Q: What does PBE+D3 give for KInOSe [#25]?
A: The volume is 26 Å³/atom.

Q: What does PET-OMat-S (machine-learned potential) give for vanadium molybdenum nitride (VMoN2) [#187]?
A: The volume is 9 Å³/atom.

Q: What does PET-MAD-S 1.6 (machine-learned potential) give for ordered Al0.5Ga0.5N [#156] (2/2 superlattice)?
A: The volume is 11 Å³/atom.

Task: estimate the SevenNet-0 (machine-learned potential) result for ordered Si0.5Ge0.5 [#119] (3/3 superlattice).
Answer: volume 22 Å³/atom

Q: What does MACE-MPA-0+D3(BJ) (machine-learned potential) give for BaSrZrSnO6 [Pmm2] (2 + 2 superlattice)?
A: The volume is 14 Å³/atom.

Task: estimate the DFT-PBEsol result for HfNbVTiSi8 [#8] (1/1 superlattice).
Answer: volume 14 Å³/atom

Task: estimate the DFT-PBE result for intermetallic Mo3Ir [#223].
Answer: volume 15 Å³/atom

Q: What does DFT-PBE give for intermetallic CdAg [#164] (2/2 superlattice)?
A: The volume is 20 Å³/atom.
Measurements on CdAg (Pm-3m) find a volume of 18.46 Å³/atom (diffraction).

Q: What does r²SCAN+D3(BJ) give for NbWS2Se2 [Pm]?
A: The volume is 20 Å³/atom.

Q: What does DFT-PBEsol give for Ti2Cr2CN3 [#35] (2/2 superlattice)?
A: The volume is 9 Å³/atom.

Task: estimate the PET-OMAD-S (machine-learned potential) result for Mg3Sb2P4 [P-43m].
Answer: volume 25 Å³/atom

Q: What does DFT-r2SCAN give for BiTeF [P63mc]?
A: The volume is 28 Å³/atom.

Q: What does SevenNet-l3i5 (machine-learned potential) give for TiVGe2Si2 [#3] (2/2 superlattice)?
A: The volume is 14 Å³/atom.

Q: What does DFT-PBEsol give for InGa2AlAs2P2 [#6] (2/2 superlattice)?
A: The volume is 23 Å³/atom.

Q: What does r²SCAN+D3(BJ) give for intermetallic ThAg2 [#191]?
A: The volume is 22 Å³/atom.
Measurements on it find a volume of 22.65 Å³/atom (diffraction).

Task: estimate the DFT-PBEsol result for lithium copper mercury antimonide (Li2CuHgSb2) [#156] (3/3 superlattice).
Answer: volume 20 Å³/atom

Task: estimate the PET-OMat-S+D3(BJ) (machine-learned potential) result for cesium vanadium bromide (CsVBr3) [#194] (remark: not the ground state).
Answer: volume 32 Å³/atom
Experimentally, it has a volume of 31.36 Å³/atom (diffraction).

Q: What does PET-OMat-S (machine-learned potential) give for half-Heusler TiNiSn [#216]?
A: The volume is 18 Å³/atom.
When TiNiSn (F-43m) is measured, the volume is 17.47 Å³/atom (diffraction).

Task: estimate the DFT-PBEsol result for FeB-type TiSi [#62].
Answer: volume 15 Å³/atom

Q: What does DFT-PBEsol give for ordered Zr0.5Ti0.5Ge [#51]?
A: The volume is 17 Å³/atom.

Task: estimate the DFT-r2SCAN result for indium aluminum gallium arsenide (In2AlGaAs4) [#6] (3/3 superlattice).
Answer: volume 25 Å³/atom

Task: estimate the PET-OMat-S (machine-learned potential) result for Ni2SeS [P-6m2] (3 + 3 superlattice).
Answer: volume 14 Å³/atom

Task: estimate the MACE-MPA-0 (machine-learned potential) result for niobium titanium vanadium silicide (Nb2TiVSi4) [#25] (remark: doubtful: it relaxed to a cell whose proportions differ from the given one's by over 8%).
Answer: volume 15 Å³/atom

Q: What does DFT-PBEsol give for intermetallic PtAu4 [#166]?
A: The volume is 17 Å³/atom.

Q: What does DFT-PBEsol give for intermetallic BaLaAl4 [#191]?
A: The volume is 26 Å³/atom.

Task: estimate the DFT (LDA) result for VSnSe2S2 [Pm] (1 + 1 superlattice).
Answer: volume 21 Å³/atom

Task: estimate the DFT (LDA) result for cubic CsPbF3 [Pm-3m].
Answer: volume 21 Å³/atom
Measurements on it find a volume of 22.12 Å³/atom (diffraction).

Task: estimate the DFT-PBE result for intermetallic CoCu [#129] (2/2 superlattice).
Answer: volume 11 Å³/atom

Q: What does DFT-PBE give for InAlNAs [#25]?
A: The volume is 19 Å³/atom.

Task: estimate the DFT-PBE result for ordered Ta0.5Nb0.5Ga3 [#67] (2/2 superlattice).
Answer: volume 16 Å³/atom

Task: estimate the DFT-PBE result for ordered Zn0.5Cd0.5Se [#156].
Answer: volume 27 Å³/atom

Q: What does DFT-PBEsol give for cubic SrTiO3 [Pm-3m]?
A: The volume is 12 Å³/atom.
Experiment gives it a volume of 11.85 Å³/atom (diffraction).